{"compound": "NbTiTe4", "space_group": "P-6m2, hexagonal", "system": "external pressure of 4 GPa", "method": "DFT (LDA)", "atomic volume [A^3/atom]": 24.1}
{"compound": "TiTa2C2", "space_group": "R-3m, rhombohedral", "method": "PET-OMat-S (machine-learned potential)", "atomic volume [A^3/atom]": 12.5}
{"compound": "GeF4", "space_group": "I4/mmm, tetragonal", "system": "external pressure of 2 GPa", "method": "r2SCAN+D3(BJ)", "atomic volume [A^3/atom]": 10.7, "experiment": "GeF4 (I-43m) at ambient pressure: volume 16.50 Å³/atom (diffraction)"}
{"compound": "TlCsI3", "space_group": "Pm-3m, cubic", "method": "SevenNet-l3i5 (machine-learned potential)", "atomic volume [A^3/atom]": 49.3}
{"compound": "In2Cd3SiO8", "space_group": "Cm, monoclinic", "method": "DFT-PBE", "atomic volume [A^3/atom]": 13.8}
{"compound": "Pt2MoTa", "space_group": "Pmm2, orthorhombic", "method": "MACE-MPA-0 (machine-learned potential)", "atomic volume [A^3/atom]": 15.8}
{"compound": "Ti3SrBa2O9", "space_group": "Amm2, orthorhombic", "method": "DFT-PBEsol", "atomic volume [A^3/atom]": 12.5}
{"compound": "MnCaSi3O8", "space_group": "Pc, monoclinic", "method": "PBE+U", "atomic volume [A^3/atom]": 14.2}
{"compound": "AlNi2Ti", "space_group": "Fm-3m, cubic", "method": "EAM (force field)", "atomic volume [A^3/atom]": 13.9}
{"compound": "AlGaO3", "space_group": "R32, rhombohedral", "method": "DFT-PBEsol", "atomic volume [A^3/atom]": 9.2}
{"compound": "Al5P4As", "space_group": "I-4, tetragonal", "system": "uniaxial [001] strain of +2.4%", "method": "PET-MAD-S 1.6 (machine-learned potential)", "atomic volume [A^3/atom]": 21.2}
{"compound": "Sn2S3Se", "space_group": "P21/m", "system": "-0.75% biaxial strain in the (001) plane", "method": "PET-OMat-S+D3(BJ) (machine-learned potential)", "atomic volume [A^3/atom]": 23.4}
{"compound": "WMoZn6N8", "space_group": "Pm, monoclinic", "system": "+1% biaxial strain parallel to (010)", "method": "MACE-MPA-0 (machine-learned potential)", "atomic volume [A^3/atom]": 12.7}
{"compound": "TaBiCa3O7", "space_group": "I4mm, tetragonal", "system": "external pressure of 2 GPa", "method": "PBE+D3(BJ)", "atomic volume [A^3/atom]": 15.5}
{"compound": "In2Cu2SSe3", "space_group": "C2, monoclinic", "method": "DFT (LDA)", "atomic volume [A^3/atom]": 22.7}
{"compound": "AlScN2", "space_group": "C2/m, monoclinic", "system": "uniaxial [001] strain of -1%", "method": "DFT-PBEsol", "atomic volume [A^3/atom]": 9.8}
{"compound": "CuCo", "space_group": "P63/mmc, hexagonal", "method": "DFT-PBEsol", "atomic volume [A^3/atom]": 10.9}
{"compound": "Zr3HfO8", "space_group": "I-42m, tetragonal", "system": "-1.2% biaxial strain parallel to (001)", "method": "DFT-PBE", "atomic volume [A^3/atom]": 11.3}
{"compound": "Nb2TaC3", "space_group": "R32, rhombohedral", "system": "uniaxial [0001] strain of +3%", "method": "PET-MAD-S 1.6 (machine-learned potential)", "atomic volume [A^3/atom]": 11.8}
{"compound": "rocksalt NaCl", "space_group": "Fm-3m, cubic", "system": "external pressure of 1 GPa", "method": "revPBE", "atomic volume [A^3/atom]": 23.7, "experiment": "NaCl (Fm-3m) at ambient pressure: volume 22.42 Å³/atom (295 K, diffraction)"}
{"compound": "SnCdS2", "space_group": "P4/mmm", "method": "DFT-r2SCAN", "atomic volume [A^3/atom]": 22.2}
{"compound": "PtHfSe3Te", "space_group": "P3m1, trigonal", "method": "PBE+D3(BJ)", "atomic volume [A^3/atom]": 23.7}
{"compound": "PtHfS4", "space_group": "P2/m, monoclinic", "system": "+2% biaxial strain parallel to (100)", "method": "PBE+D3(BJ)", "atomic volume [A^3/atom]": 20.2}
{"compound": "AlLaO3", "space_group": "Imma, orthorhombic", "system": "external pressure of 9 GPa", "method": "PET-MAD-S 1.6 (machine-learned potential)", "atomic volume [A^3/atom]": 10.3, "experiment": "AlLaO3 (Pm-3m) at ambient pressure: volume 11.08 Å³/atom (diffraction)"}
{"compound": "GaBP2", "space_group": "R3m", "method": "MACE-MPA-0 (machine-learned potential)", "atomic volume [A^3/atom]": 15.8}
{"compound": "Ni", "space_group": "Fd-3m, cubic", "method": "PET-OMat-S (machine-learned potential)", "atomic volume [A^3/atom]": 11.3, "experiment": "Ni (Fm-3m): volume 10.94 Å³/atom (diffraction)"}
{"compound": "Ti3HfN4", "space_group": "P4/mmm, tetragonal", "method": "DFT-PBE", "atomic volume [A^3/atom]": 10.2}
{"compound": "PbZnCu2S4", "space_group": "Pmn21, orthorhombic", "method": "DFT-PBEsol", "atomic volume [A^3/atom]": 20.2}
{"compound": "Mn2BaSb2", "space_group": "I4/mmm, tetragonal", "system": "uniaxial [110] strain of +2.4%", "method": "DFT-PBEsol", "remark": "not the ground state", "atomic volume [A^3/atom]": 24.9}
{"compound": "InCu2ScO4", "space_group": "P-3m1, trigonal", "method": "DFT-PBEsol", "atomic volume [A^3/atom]": 13.0}
{"compound": "GeSnO3", "space_group": "Pm-3m", "method": "MACE-MPA-0 (machine-learned potential)", "atomic volume [A^3/atom]": 13.2}
{"compound": "NbTaCN", "space_group": "R3m, rhombohedral", "method": "LAK", "atomic volume [A^3/atom]": 11.5}